Formula  Symmetry  Case  Functional  Result  measured
AlPbO3  P-31m  -1% uniaxial strain along [11-20]  DFT-HSE06  calculated smallest valence-to-conduction band gap at the same k-point 1.480 eV; strain energy 0.839 meV per atom; σ_uniaxial (tensile > 0) -1.824 GPa  -
Mg2CuAlSe4  I-42m  +1.5% biaxial strain in the (100) plane  SOGGA  calculated smallest valence-to-conduction band gap at the same k-point 1.353 eV  -
TiBaS₃  R3̄c, no. 167  -  r2SCAN+D3(BJ)-ATM  calculated smallest valence-to-conduction band gap at the same k-point 0.278 eV  TiBaS3 (hexagonal room-temperature phase, P63cm): band gap 0.3 eV (300 K, scanning tunnelling spectroscopy)
AgYGe₂S₄  P2/m, no. 10  -  RS-DDH  calculated smallest valence-to-conduction band gap at the same k-point 1.394 eV  -